Simulation summary

PBE predicts that WS2 (P63/mmc) has a calculated band-gap energy of 0.88 eV. When it is measured, the band gap is 1.35 eV (2H, bulk). HSE06@PBE predicts that Ga2PAs (P3m1, No. 156) (+1.5% (0001) biaxial strain) has a calculated band-gap energy of 1.57 eV. Measurements on unstrained Ga2PAs (alloy, F-43m) find a band gap of 2.0 eV (300 K). PBEsol predicts that Si2GeSn (R3m, No. 160) (applied [11-20]–[0001] shear of +3%) has a calculated band-gap energy of 0.00 eV. PBE0 gives FePdAs2Se2 (P21, No. 4) (under an applied pressure of 5 GPa) a calculated band-gap energy of 1.71 eV.